Calculated properties

Crystal  Symmetry  System  Theory  Average volume per atom [A^3/atom]  measured
orthorhombic Mg<sub>2</sub>AlSi<sub>2</sub>  Immm  uniaxial [010] strain of +0.8%  HSE06  18.1  -
triclinic Al<sub>3</sub>AuO<sub>6</sub>  P-1  at 2 GPa  PBEsol  10.0  -
monoclinic CrTi<sub>2</sub>Te<sub>4</sub>  C2/m  ↑↑ spin arrangement  LDA  21.9  -
tetragonal Zr<sub>6</sub>RuRh  I4/mmm  -3.6% (001) biaxial strain  HSE06  19.4  -
tetragonal HfCuSiP  P4/nmm  -  GAM  13.8  -
Nb3CAs  Cmcm  -  PET-OMAD-S (machine-learned potential)  14.5  -
orthorhombic SrIr<sub>2</sub>B<sub>2</sub>  Fddd  +1.5% (001) biaxial strain  r²SCAN  15.6  unstrained SrIr2B2 (Fddd): volume 15.19 Å³/atom (diffraction)
monoclinic CsAgAu<sub>2</sub>Se<sub>2</sub>  C2/m  +0.8% (001) biaxial strain  HSE06  34.9  -
hexagonal Y<sub>2</sub>InC  P6<sub>3</sub>/mmc  -  r²SCAN+SOC  23.0  -
orthorhombic C<sub>2</sub>Cl<sub>4</sub>N<sub>3</sub>P  Cmcm  -  rev-vdW-DF2  19.2  -
orthorhombic ScAgSnS<sub>4</sub>  Imma  -  HISS  22.1  -
orthorhombic ordered CuSn<sub>0.5</sub>Si<sub>0.5</sub>P<sub>2</sub>  Aem2  -  PET-OMAD-S (machine-learned potential)  19.0  -